Calculated properties

With GW (G₀W₀@PBE), we obtain for wurtzite aluminum arsenide [#186] ((0001) in-plane biaxial strain of +3%) a computed smallest direct gap of 1.833 eV. As measured, unstrained AlAs (cubic, F-43m) has a smallest direct gap of 2.95 eV. Calculations on titanium dioxide [#137] with HSE06 hybrid DFT yield a computed smallest direct gap of 4.047 eV. When TiO2 (anatase, I41/amd) is measured, the smallest direct gap is 3.5 eV. With DFT (PBEsol), we obtain for an ultrathin sheet of MgBeCl4 a computed smallest direct gap of 5.848 eV. Calculations on ordered Hf0.5Zr0.5S2 [#164] ([1-100] axis strained by -4.5%, remaining dimensions unchanged) with DFT (PBEsol) yield a computed smallest direct gap of 1.164 eV. With HSE06 hybrid DFT, we obtain for hafnium diselenide [#164] (at p = 2 GPa) (remark: doubtful: the step to a band edge, which was taken from another method's bands, may not hold here) a computed smallest direct gap of 1.930 eV. When HfSe2 (1T, P-3m1) at ambient pressure is measured, the smallest direct gap is 2.02 eV (reflectivity). With HSE06 hybrid DFT, we obtain for SiGe [Pmma] (at 6 GPa) a computed smallest direct gap of 1.064 eV. With MS2, we obtain for ordered Sc0.75Ga0.25N [#123] (+3.6% [100]/[001] shear strain) a computed smallest direct gap of 0.491 eV. With HSE06@PBE, we obtain for β-GaS [P63/mmc] (+3% biaxial strain in the (0001) plane, other dimensions held) a computed smallest direct gap of 1.871 eV. When unstrained GaS (P63/mmc) is measured, the smallest direct gap is 2.79 eV (powder, diffuse reflectance).